Calculated properties

| compound | symmetry | case | functional | remark | result | observed |
|---|---|---|---|---|---|---|
| AgW | Pmma | - | PBE | - | DOS near EF (about ±0.2 eV) 0.732 states/eV per atom; average Fermi velocity 4.248 10⁵ m/s | - |
| BaFe4O8Pb | Imm2 | - | PBE+U | - | E_form -1.89 eV per atom | - |
| fluorite-type SrCl2 | Fm-3m | +2% biaxial strain in the (001) plane, other dimensions held | CHGNet 0.3.0 (machine-learned potential) | - | elastic strain energy 5.351 meV per atom; mean in-plane stress (negative in compression) 1.508 GPa | - |
| CdS2Zn | R3m | - | LDA | - | theoretical band-gap energy 1.44 eV | - |
| O4PbW | I4_1/amd | - | PET-MAD-S 1.6 (machine-learned potential) | - | c44 12.78 GPa; νH 0.384; isotropic aggregate VP 3.549 km s⁻¹; speed of sound (shear waves, polycrystal) 1.539 km s⁻¹; ΘD (elastic) 200.1 K | - |
| CsErSe4 | P4/nbm | under uniaxial strain of +0.8% in the [001] direction | PBEsol | not the ground state | a-axis length 6.125 Å; unit cell dimension c 9.061 Å; crystallographic density Dx 6.018 g/cm3; average nearest-neighbor distance ⟨dNN⟩ 2.703 Å; min. Er–1NN distance 2.942 Å; maximum first-shell Er–neighbour separation r_max 2.942 Å | - |
| CaCd2As2 | P-3m1 | -1.5% biaxial strain in the (0001) plane | SevenNet-0 (machine-learned potential) | - | elastic strain energy 2.963 meV per atom; mean in-plane stress (negative in compression) -1.264 GPa | - |
| AgCl2Cu | P-4m2 | - | GFN1-xTB (tight binding) | doubtful: it relaxed to a cell whose proportions differ from the given one's by over 8%; without LO-TO splitting | ω_max(Γ) 239 cm-1 | - |
| spinel ZnIn2O4 | Fd-3m | - | PBE | doubtful | bulk modulus B0 135 GPa | - |
| h-BN | - | under uniaxial strain of -0.8% in the [1-100] direction | rev-vdW-DF2 | doubtful: the k-points may have missed a band edge, or a crossing of bands | theoretical lowest direct band-gap energy E_dir 3.543 eV | BN (hexagonal (layered), P63/mmc): smallest direct gap = 6.42 eV (film, 300 K, photocurrent excitation spectroscopy) |
| Ta3PtSi4 | Pm | - | PBEsol | - | DOS near EF (about ±0.2 eV) 0.503 states/eV per atom | - |
| MoSnTe4 | - | sheet | PBE | - | WF 4.82 eV | - |
| GaInO3 | Cm | +3.6% (001) biaxial strain | GLLB-SC | - | theoretical band-gap energy 2.95 eV | unstrained GaInO3 (β-Ga2O3 type, C2/m): band gap = 3.3 eV (approximate) |
| HfIr2NbO8 | C2/m | - | PBE | - | DOS near EF (about ±0.4 eV) 0.307 states/eV per atom | - |
| AlGa3P4 | R3m | - | LAK | - | electron effective mass m* 0.35 m_0 | - |
| MgCd2HgS4 | P1 | P1 order with 56% unlike pairs | PBEsol | - | E_form -0.70 eV per atom | - |
| MgO6Zn5 | P3m1 | under uniaxial strain of -1.5% in the [1-100] direction | PET-OMat-S+D3(BJ) (machine-learned potential) | - | elastic strain energy 1.035 meV per atom; uniaxial stress (tension positive) -1.813 GPa | - |
| STeW | - | sheet, in-plane εxx = εyy = -1% | PBE | doubtful | IP 4.34 eV | - |
| Ga6AlAs6Sb | Cm | +1.6% biaxial strain in the (001) plane, other dimensions held | GFN1-xTB (tight binding) | - | elastic strain energy 4.949 meV per atom; mean in-plane stress (negative in compression) 1.954 GPa | - |
| rhombohedral MoS2 | - | -1% (0001) biaxial strain | PBE+D3(BJ) | without LO-TO splitting | ω_max(Γ) 467 cm-1 | unstrained MoS2 (P63/mmc): highest zone-centre phonon = 470 cm⁻¹ (300 K, infrared reflectivity) |
| AlMg | P4/mmm | - | PET-MAD-S 1.6 (machine-learned potential) | without LO-TO splitting | ω_max(Γ) 296 cm-1 | - |
| alpha-quartz O2Si | P3_221 | - | PBE+D3(BJ) | - | bulk modulus B0 50 GPa | bulk modulus = 38.3 GPa (single crystal, Hill average of measured single-crystal constants) |
| CMoNNb | R3m | - | PBE | - | mean atomic volume 10.9 Å³ per atom | - |
| AlGa2N3 | Immm | under uniaxial strain of -1% in the [001] direction | r²SCAN+D3(BJ) | - | theoretical band-gap energy 1.98 eV | AlGa2N3 (alloy, P63mc): band gap = 4.09 eV (film, photoluminescence peak) |